germanium(II) fluoride (space group Pnma, #62), under biaxial strain of -0.75% in the (001) plane / PBE+D3(BJ) / a-axis lattice constant: 8.371 Å / cell parameter along the b axis: 5.298 Å / c-axis length: 4.402 Å / crystallographic density Dx: 3.764 g/cm³ / mean NN distance: 1.902 Å / shortest Ge–X distance (X in the first shell): 1.858 Å; vs experiment: unstrained GeF2 (orthorhombic, P212121): density = 3.64 g/cm³ (298 K)
TaWMo6 (space group Pm), +1% biaxial strain in the (001) plane / GGA-PBEsol / a-axis lattice constant: 2.760 Å / cell parameter along the b axis: 4.503 Å / c-axis length: 10.22 Å / crystallographic density Dx: 12.34 g/cm³ / mean NN distance: 2.683 Å / shortest Ta–X distance (X in the first shell): 2.735 Å
CaCdMg2Se4 (space group Cm, #8) / r²SCAN / a-axis lattice constant: 16.02 Å / cell parameter along the b axis: 4.354 Å / c-axis length: 7.509 Å / crystallographic density Dx: 3.696 g/cm³ / mean NN distance: 2.612 Å / β (conventional cell): 117.5 deg
Cu3S2Se (space group P-6m2, #187) / GGA-PBEsol / a-axis lattice constant: 3.802 Å / c-axis length: 16.59 Å / crystallographic density Dx: 5.336 g/cm³ / mean NN distance: 2.241 Å
GdOsB4 (space group Pbam) / PBE+U / a-axis lattice constant: 6.003 Å / cell parameter along the b axis: 11.62 Å / c-axis length: 3.593 Å
CaMgAsI (space group Pmm2), +0.5% biaxial strain in the (001) plane / GGA-PBEsol / a-axis lattice constant: 4.521 Å / cell parameter along the b axis: 4.737 Å / c-axis length: 6.701 Å / crystallographic density Dx: 3.080 g/cm³ / mean NN distance: 2.724 Å / shortest I–X distance (X in the first shell): 3.061 Å
VLi2Na4O5 (space group Cmcm, #63) / PBE+U / a-axis lattice constant: 10.34 Å / cell parameter along the b axis: 5.735 Å / c-axis length: 9.973 Å
hcp metallic silver / r²SCAN / a-axis lattice constant: 2.910 Å / c-axis length: 4.734 Å / crystallographic density Dx: 10.32 g/cm³ / mean NN distance: 2.903 Å; vs experiment: a = 2.93, c = 4.79 Å (diffraction); Ag (cubic close-packed, Fm-3m): density = 10.5 g/cm³
TaLaBa2O6 (space group R-3, #148), [0001] axis strained uniaxially by -2.25% / GGA-PBE / a-axis lattice constant: 6.238 Å / c-axis length: 14.61 Å / crystallographic density Dx: 6.988 g/cm³ / mean NN distance: 2.203 Å / shortest O–X distance (X in the first shell): 2.018 Å / maximum first-shell O–neighbour separation r_max: 2.018 Å
NiPdPt2Fe2 (space group Cm, #8) / DFT-LDA / a-axis lattice constant: 8.147 Å / cell parameter along the b axis: 3.762 Å / c-axis length: 5.213 Å / crystallographic density Dx: 14.45 g/cm³ / mean NN distance: 2.585 Å / β (conventional cell): 106.3 deg
Mn2CsP2 (space group I4/mmm, #139), under biaxial strain of -0.75% in the (110) plane / GGA-PBE / a-axis lattice constant: 3.807 Å / c-axis length: 14.68 Å / crystallographic density Dx: 4.756 g/cm³ / mean NN distance: 2.541 Å / shortest Mn–X distance (X in the first shell): 2.271 Å / maximum first-shell Mn–neighbour separation r_max: 2.271 Å; vs experiment: unstrained Mn2CsP2 (I4/mmm): a = 4.098, c = 14.215 Å (diffraction)
Sn2Ge5Si5 (space group P3m1, #156) / r²SCAN / a-axis lattice constant: 4.050 Å / c-axis length: 19.86 Å / crystallographic density Dx: 4.361 g/cm³ / mean NN distance: 2.424 Å
In2PAs (space group Cm, #8) / GGA-PBE / a-axis lattice constant: 22.31 Å / cell parameter along the b axis: 4.296 Å / c-axis length: 7.435 Å / crystallographic density Dx: 4.973 g/cm³ / mean NN distance: 2.612 Å / β (conventional cell): 109.4 deg
Ru2CaSrO6 (space group Fm-3m, #225) / GGA-PBE / a-axis lattice constant: 7.883 Å / crystallographic density Dx: 5.774 g/cm³ / mean NN distance: 2.134 Å
GeSc2Se2Te2 (space group I-4m2, #119), under biaxial strain of -0.8% in the (001) plane / GGA-PBEsol / a-axis lattice constant: 5.544 Å / c-axis length: 11.43 Å / crystallographic density Dx: 5.444 g/cm³ / mean NN distance: 2.757 Å / shortest Ge–X distance (X in the first shell): 2.775 Å / maximum first-shell Ge–neighbour separation r_max: 2.893 Å
SnGe (space group Pmma, #51) / GGA-PBE / a-axis lattice constant: 4.374 Å / cell parameter along the b axis: 4.402 Å / c-axis length: 6.258 Å / crystallographic density Dx: 5.273 g/cm³ / mean NN distance: 2.636 Å / shortest Sn–X distance (X in the first shell): 2.692 Å
Si6C5Ge (space group Cm, #8) / GGA-PBEsol / a-axis lattice constant: 16.96 Å / cell parameter along the b axis: 3.149 Å / c-axis length: 5.289 Å / crystallographic density Dx: 3.540 g/cm³ / mean NN distance: 1.928 Å / β (conventional cell): 90.22 deg
WSeTe (space group P6_3mc, #186) / PBE+D3(BJ) / a-axis lattice constant: 3.387 Å / c-axis length: 13.24 Å / crystallographic density Dx: 9.858 g/cm³ / mean NN distance: 2.603 Å / shortest Te–X distance (X in the first shell): 2.717 Å / maximum first-shell Te–neighbour separation r_max: 2.717 Å
Bi2MnTe4, freestanding sheet / GGA-PBE / a-axis lattice constant: 4.341 Å / mean NN distance: 3.003 Å / geometric thickness (center to center of the outermost atoms): 10.89 Å
Ni2YSrO5 (space group P4/mmm, #123) / PBE+U / a-axis lattice constant: 3.844 Å / c-axis length: 7.550 Å
Sn2Zn3Pt3 (space group P-6m2, #187), under biaxial strain of -1.5% in the (0001) plane / GGA-PBEsol / a-axis lattice constant: 5.968 Å / c-axis length: 4.220 Å / crystallographic density Dx: 13.00 g/cm³ / mean NN distance: 2.695 Å / shortest Sn–X distance (X in the first shell): 2.752 Å / maximum first-shell Sn–neighbour separation r_max: 2.988 Å
SmCo2Al3 (space group P6/mmm), +1% biaxial strain in the (0001) plane / GGA-PBEsol / a-axis lattice constant: 5.436 Å / c-axis length: 3.739 Å / crystallographic density Dx: 6.059 g/cm³ / mean NN distance: 2.557 Å / shortest Co–X distance (X in the first shell): 2.441 Å / maximum first-shell Co–neighbour separation r_max: 2.441 Å
Al2GaB3N6 (space group P-6m2, #187) / r2SCAN+D3(BJ) / a-axis lattice constant: 2.877 Å / c-axis length: 20.88 Å / crystallographic density Dx: 2.663 g/cm³ / mean NN distance: 1.661 Å
double perovskite NbLuBa2O6 / DFT-LDA / a-axis lattice constant: 8.269 Å / crystallographic density Dx: 7.502 g/cm³ / mean NN distance: 2.187 Å
K4ZnP2 (space group C2221) / r²SCAN / a-axis lattice constant: 5.695 Å / cell parameter along the b axis: 9.763 Å / c-axis length: 15.80 Å / crystallographic density Dx: 2.145 g/cm³ / mean NN distance: 2.846 Å / shortest Zn–X distance (X in the first shell): 2.189 Å
W2InCuO8 (space group C2/c, #15), under biaxial strain of -0.5% in the (001) plane / GGA-PBEsol / a-axis lattice constant: 9.497 Å / cell parameter along the b axis: 11.58 Å / c-axis length: 4.998 Å / crystallographic density Dx: 8.149 g/cm³ / mean NN distance: 1.899 Å / shortest Cu–X distance (X in the first shell): 2.043 Å; vs experiment: W2InCuO8 (C2/c): a = 9.658, b = 11.65, c = 4.986 Å (X-ray diffraction, on the paper's own axes)
Sn2LaNaO6 (space group Fm-3m, #225) / GGA-PBE / a-axis lattice constant: 8.146 Å / crystallographic density Dx: 6.087 g/cm³ / mean NN distance: 2.205 Å
MoWO6, freestanding sheet, uniaxially strained by +1.5% along a shortest lattice vector / GGA-PBE / a-axis lattice constant: 3.771 Å / cell parameter along the b axis: 3.835 Å / mean NN distance: 1.790 Å / geometric thickness (center to center of the outermost atoms): 6.393 Å / shortest O–X distance (X in the first shell): 1.678 Å / maximum first-shell O–neighbour separation r_max: 2.020 Å
Sn3TaSe8, freestanding sheet / r²SCAN / a-axis lattice constant: 6.667 Å / cell parameter along the b axis: 7.626 Å / mean NN distance: 2.650 Å / geometric thickness (center to center of the outermost atoms): 3.152 Å / shortest Sn–X distance (X in the first shell): 2.705 Å / maximum first-shell Sn–neighbour separation r_max: 2.751 Å
Ni2FeMn (space group Pmmm, #47), under biaxial strain of -2% in the (001) plane / GGA-PBEsol / a-axis lattice constant: 2.433 Å / cell parameter along the b axis: 3.472 Å / c-axis length: 5.027 Å / crystallographic density Dx: 8.922 g/cm³ / mean NN distance: 2.433 Å / shortest Mn–X distance (X in the first shell): 2.433 Å
PtTi3Si4 (space group Pm, #6), under biaxial strain of -0.75% in the (010) plane / GGA-PBE / a-axis lattice constant: 4.919 Å / cell parameter along the b axis: 3.757 Å / c-axis length: 6.409 Å / crystallographic density Dx: 6.324 g/cm³ / mean NN distance: 2.475 Å / shortest Pt–X distance (X in the first shell): 2.448 Å
AlW3C2 (space group P6_3/mmc, #194), under biaxial strain of +0.75% in the (0001) plane / DFT-LDA / a-axis lattice constant: 3.042 Å / c-axis length: 18.21 Å / crystallographic density Dx: 13.72 g/cm³ / mean NN distance: 2.213 Å / shortest W–X distance (X in the first shell): 2.081 Å / maximum first-shell W–neighbour separation r_max: 2.167 Å